## SrPb2SnTe3S (space group #6), ε = +2% along [100], all other strain components zero
r2SCAN results
remark: doubtful
direction-averaged hole mass mh (harmonic mean): 0.167 m_0

## AgMnInTe3 (space group #8), FM configuration
PBEsol results
total magnetic moment per atom: 0.82 μB/atom

## C4H5N3O2 (space group P1), at 2 GPa
PBEsol+D3(BJ) results
cell volume per atom: 8.2 Å³ per atom
expt.: C4H5N3O2 (P1) at ambient pressure: volume = 9.69 Å³/atom (105 K, diffraction)

## TaMoC2 (space group P-6m2), +6.75% shear strain between [0001] and [11-20]
PBEsol+DMFT results
largest lasting magnetic moment of any d shell in the paramagnetic regime: 0.000 μ_B
largest instantaneous d-electron local moment: 1.706 μ_B
quasiparticle mass renormalisation: 1.024